{"compound": "BaSbO3", "space_group": "R-3", "method": "HSE06", "calculated Eg^dir [eV]": 2.73, "calculated E_gap with SO coupling [eV]": 1.51, "experiment": "BaSbO3 (breathing-distorted cubic perovskite, Fm-3m): smallest direct gap = 2.54 eV (powder, 300 K, diffuse reflectance spectroscopy)"}